DFT results

NaAg4P2 (space group R-3m)
functional: SevenNet-0 (machine-learned potential)
volume: 19.4 Å³ per atom

Mo6SbS8 (space group R-3), +3% (0001) biaxial strain
functional: DFT (LDA)
volume: 18.2 Å³ per atom

14H-SiC (space group P3m1), +0.75% biaxial strain in the (10-10) plane
functional: GFN1-xTB (tight binding)
volume: 11.4 Å³ per atom
experiment: unstrained SiC (P3m1): volume = 10.35 Å³/atom (diffraction)

α′-Ag3In (space group Pm-3m), +1% biaxial strain in the (110) plane
functional: SevenNet-l3i5 (machine-learned potential)
volume: 19.2 Å³ per atom
experiment: unstrained Ag3In (Pm-3m): volume = 17.79 Å³/atom (diffraction)

HfGe (space group Fm-3m)
functional: TPSS
volume: 19.4 Å³ per atom

TiAl3-type NbGa3
functional: DFT-PBE
volume: 16.1 Å³ per atom
experiment: volume = 15.69 Å³/atom (diffraction)

Pb4SnSe5 (space group I4/mmm), +2% (001) biaxial strain
functional: DFT-PBE
volume: 30.7 Å³ per atom

PtPb4 (space group P4/nbm), -0.75% (100) biaxial strain
functional: DFT-PBEsol
volume: 26.3 Å³ per atom
experiment: unstrained PtPb4 (P4/nbm): volume = 26.55 Å³/atom (diffraction)

collapsed tetragonal CaFe2As2 (space group I4/mmm), -2.4% biaxial strain in the (110) plane
functional: TPSS
volume: 15.6 Å³ per atom

TiVGe4 (space group F222), -0.8% biaxial strain in the (001) plane
functional: DFT-PBEsol
volume: 14.7 Å³ per atom

C54 TiSi2, P = 16 GPa
functional: DFT-PBE
volume: 13.0 Å³ per atom
experiment: TiSi2 (Fddd) at ambient pressure: volume = 14.14 Å³/atom (diffraction)

CuPt-ordered In0.5Ga0.5As
functional: SevenNet-0+D3(BJ) (machine-learned potential)
volume: 25.7 Å³ per atom